{"compound": "Ti3Co2Cu", "space_group": "P4/mmm", "method": "DFT (PBEsol)", "formation energy [eV/atom]": -0.3}
{"compound": "Y3Sc3AsS5", "space_group": "Cm", "method": "DFT-LDA", "remark": "doubtful: it includes the strain energy of another functional's geometry", "formation energy [eV/atom]": -2.2}
{"compound": "Al₂Cd₂S₄Se", "space_group": "P3̄m1", "method": "rev-vdW-DF2", "formation energy [eV/atom]": -0.9}
{"compound": "As₄CrV₅", "space_group": "P4/m", "method": "DFT (PBE)", "formation energy [eV/atom]": -0.4}
{"compound": "AuSb₂Te₄", "space_group": "P3m1", "method": "DFT (r2SCAN)", "remark": "doubtful: it includes the strain energy of another functional's geometry", "formation energy [eV/atom]": 0.1}
{"compound": "Cr₃N₄Ta₄W", "space_group": "Amm2", "method": "WC", "remark": "doubtful: it includes the strain energy of another functional's geometry", "formation energy [eV/atom]": -1.0}
{"compound": "Ga₂Pu", "space_group": "P6/mmm", "method": "DFT (r2SCAN)", "formation energy [eV/atom]": -0.6, "experiment": "formation enthalpy -189.9 kJ/mol (solution calorimetry)"}
{"compound": "AlGaNSb", "space_group": "P2/m", "method": "PET-OMAD-S (machine-learned potential)", "formation energy [eV/atom]": -0.1}
{"compound": "O₄SbTa", "space_group": "Cmc2₁", "method": "DFT (PBEsol)", "formation energy [eV/atom]": -2.3}
{"compound": "As₃In₇P₂Sb₂", "space_group": "R3m", "method": "PET-MAD-S 1.6+D3(BJ) (machine-learned potential)", "formation energy [eV/atom]": -0.3}
{"compound": "Cl₆PtSr", "space_group": "R3̄m", "method": "DFT-LDA", "remark": "doubtful: it includes the strain energy of another functional's geometry", "formation energy [eV/atom]": -1.4}
{"compound": "HfO₈Sn₃", "space_group": "C222", "method": "WC", "remark": "doubtful: it includes the strain energy of another functional's geometry", "formation energy [eV/atom]": -2.0}
{"compound": "tin sesquiselenide", "space_group": "C2/c", "method": "DFT (r2SCAN)", "formation energy [eV/atom]": -0.3}
{"compound": "ordered Ge₀.₅Si₀.₅O₂", "space_group": "F4̄3m", "method": "DFT (r2SCAN)", "formation energy [eV/atom]": -2.3}
{"compound": "InGa3Tl4Se8", "space_group": "P3m1", "method": "BEEF-vdW", "remark": "doubtful: it includes the strain energy of another functional's geometry", "formation energy [eV/atom]": -0.3}
{"compound": "Cd₅SSeTe₃", "space_group": "R3m", "system": "R3m order with 7% unlike pairs", "method": "vdW-DF", "remark": "doubtful: it includes the strain energy of another functional's geometry", "formation energy [eV/atom]": -0.5}
{"compound": "Cd₃MgS₂Se₂", "space_group": "Cmmm", "method": "MACE-MPA-0 (machine-learned potential)", "formation energy [eV/atom]": -0.7}
{"compound": "As₄Be₂GeSi", "space_group": "P1", "method": "PET-OMAD-S (machine-learned potential)", "formation energy [eV/atom]": -0.2}
{"compound": "AgAl₈Ni₆Rh", "space_group": "Cmmm", "method": "DFT (r2SCAN)", "remark": "doubtful: it includes the strain energy of another functional's geometry", "formation energy [eV/atom]": -0.7}
{"compound": "AlAu₁₀Ca₂Ga", "space_group": "P4̄m2", "method": "SevenNet-0 (machine-learned potential)", "formation energy [eV/atom]": -0.5}
{"compound": "MoTi₂", "space_group": "C2/m", "method": "SevenNet-l3i5 (machine-learned potential)", "formation energy [eV/atom]": -0.2}
{"compound": "Au2In2C3", "space_group": "R3m", "method": "DFT (r2SCAN)", "formation energy [eV/atom]": 1.3}
{"compound": "Ge₂IrNi₃Si₂", "space_group": "Pm", "method": "PET-OMat-S (machine-learned potential)", "formation energy [eV/atom]": -0.4}
{"compound": "Ag₂AsBiCs₄", "space_group": "Amm2", "method": "MACE-MPA-0+D3(BJ) (machine-learned potential)", "formation energy [eV/atom]": -0.3}
{"compound": "Te₅Tl₂", "space_group": "C2/m", "method": "BLYP", "remark": "doubtful: it includes the strain energy of another functional's geometry", "formation energy [eV/atom]": -0.1}
{"compound": "Cu₅MoNi", "space_group": "Cm", "method": "PET-OMat-S (machine-learned potential)", "formation energy [eV/atom]": 0.1}
{"compound": "Sc₂Sn₄Y", "space_group": "Immm", "method": "DFT-LDA", "remark": "doubtful: it includes the strain energy of another functional's geometry", "formation energy [eV/atom]": -0.6}
{"compound": "C₄Si₄SnV", "space_group": "Cm", "method": "rMS-RPBEl", "remark": "doubtful: it includes the strain energy of another functional's geometry", "formation energy [eV/atom]": 0.2}
{"compound": "Hf4MgN2Te", "space_group": "P-6m2", "method": "MS0", "formation energy [eV/atom]": -0.9}
{"compound": "Al₂LuO₆Y", "space_group": "P4/mmm", "method": "DFT (r2SCAN)", "formation energy [eV/atom]": -3.5}
{"compound": "AgAu", "space_group": "Pmma", "method": "hybrid DFT (HSE06)", "remark": "doubtful: it includes the strain energy of another functional's geometry", "formation energy [eV/atom]": -0.1, "experiment": "Ag0.5Au0.5 (alloy, Fm-3m): formation enthalpy -0.95 kcal/mol (solid solution)"}
{"compound": "lithium hexafluoroplumbate", "space_group": "R3", "method": "hybrid DFT (HSE06)", "formation energy [eV/atom]": -2.5}